Crystal; Space group; System; experiment; Functional; Remark; Electron affinity (EA) [eV]
gamma-CuI(110) slab; F-43m, no. 216; 6.3 Å film; CuI (F-43m): electron affinity = 3 eV; r²SCAN; -; 3.80
GaAl2N3(11-20) slab; P3m1, no. 156; 6.2 Å film; -; HSE06@PBE; -; 3.22
CaZnF4; I41/a; (001) surface, 5.5 Å film; -; HSE06@PBE; -; 2.64
rhombohedral WS2; -; 2D form, 2 layers; -; DFT-LDA; doubtful; 4.12
MgGeP2(010) slab; Pna2_1, no. 33; 16.3 Å film; -; PBE+D3(BJ); -; 3.84
alpha-quartz GeO2(0001) slab; -; 9.5 Å film; -; PBE0@PBE; -; 4.03
SiSe2(110) slab; I-42d, no. 122; 8.5 Å film; -; GGA-PBE; -; 4.30
ScTaO4(100) slab; I-4m2, no. 119; 3.9 Å film; -; r²SCAN; -; 2.97
PbBr2; Cmce; sheet, 4 layers; -; LAK; -; 4.14
AgBi2S3Br; P21/m; (010) surface, 10.0 Å film; -; GGA-PBEsol; -; 4.19
r-BN; -; 2D form, 1 layer; BN (cubic, F-43m): electron affinity = -0.3 eV; r2SCAN+rVV10; -; 0.86
CdSiCS(11-20) slab; P3m1, no. 156; 6.7 Å film; -; GGA-PBEsol; -; 3.89
marcasite-type OsP2; Pnnm; (010) surface, 11.8 Å film; -; r²SCAN; -; 4.83
Si3GeSn2(100) slab; Imm2, no. 44; 8.2 Å film, hydrogen-capped; -; HSE; -; 3.31
theta-Al2O3(100) slab; -; 5.8 Å film; Al2O3 (phase not stated): electron affinity = 1.92 eV; DFT-LDA; -; 3.28
alpha-SnSe; Pnma, no. 62; 2D form, 1 layer; SnSe (orthorhombic (GeS-type, Pnma)): electron affinity = 4.03 eV ((100) face, photoemission plus optical absorption); DFT-LDA; doubtful: the k-points may have missed a band edge, or a crossing of bands; 3.68
zinc blende Si0.5Ge0.5(110) slab; F-43m, no. 216; 9.9 Å film, hydrogen-capped; -; optB86b-vdW; -; 3.56
PbCd4S5(010) slab; C2/m, no. 12; 5.8 Å film; -; PBE0@PBE; doubtful; 4.32
SnPt2Se6; C2/m; sheet, 1 layer; -; PBE+D3(BJ); -; 4.40
H2CdO2; -; sheet; -; TPSS; -; 1.90
BP; P-6m2, no. 187; 2D form, 1 layer; -; HSE06@PBE; -; 3.98
HCdOCl(11-20) slab; P6_3mc, no. 186; 9.1 Å film; -; r²SCAN; -; 3.78
AsSbSeTe2; R3m, no. 160; 2D form, 2 layers; -; PW91; doubtful; 4.13
HfSe2; -; 2D form; -; r²SCAN; -; 5.48